{"compound": "triclinic C3H3S2I", "space_group": "P-1", "method": "HSE06+D3", "net spin moment [μ_B/atom]": 0.0}
{"compound": "orthorhombic zirconium manganese arsenide (ZrMnAs)", "space_group": "Pnma", "method": "r²SCAN", "mass per unit volume [g/cm³]": 7.39, "formation energy ΔEcp relative to the most competing phases [meV/atom]": 21, "crystal binding energy relative to isolated atoms [eV per atom]": 4.80, "density of states at the Fermi level [per eV per atom]": 0.60}
{"compound": "TeO2", "space_group": "P3121", "method": "r²SCAN", "ion-clamped dielectric constant (r²SCAN)": 4.59, "measured": "TeO2 (alpha, tetragonal paratellurite, P41212): electronic permittivity 5.38 (single crystal, along c, 300 K, FT-IR reflectance)"}
{"compound": "orthorhombic lanthanum vanadium oxide (LaVO3)", "space_group": "Imma", "method": "r²SCAN", "mass per unit volume [g/cm³]": 6.58, "crystal binding energy relative to isolated atoms [eV per atom]": 6.71}
{"compound": "monoclinic Ag2 Ge1 Te3", "space_group": "Cc", "method": "r²SCAN", "calculated smallest valence-to-conduction band separation at the same k-point [eV]": 0.17}
{"compound": "tetragonal Lu-Y-Pt compound LuY5Pt4", "space_group": "P4/mbm", "method": "r²SCAN", "volume per atom [Å3/atom]": 24}
{"compound": "filled Re3B-type V3PN", "method": "PBE", "net spin moment [μ_B/atom]": 0.0}
{"compound": "monoclinic As1 F6 Na3", "space_group": "C2/m", "method": "r²SCAN", "volume per atom [Å3/atom]": 14}
{"compound": "calcium ferrite-type SrIn2O4", "method": "r²SCANh", "calculated bandgap [eV]": 3.4, "measured": "band gap 3.6 eV (tunnel structure)"}
{"compound": "AlB2-type YB2", "method": "PBE", "enthalpy of formation [eV per atom]": -0.6}
{"compound": "MnNi3H", "space_group": "P63/mmc", "method": "r²SCAN", "mass per unit volume [g/cm³]": 8.20, "crystal binding energy relative to isolated atoms [eV per atom]": 4.04, "density of states at the Fermi level [per eV per atom]": 0.645}
{"compound": "cubic lithium strontium fluoride (LiSrF3)", "space_group": "Pm-3m", "method": "r²SCAN0", "net spin moment [μ_B/atom]": 0.0}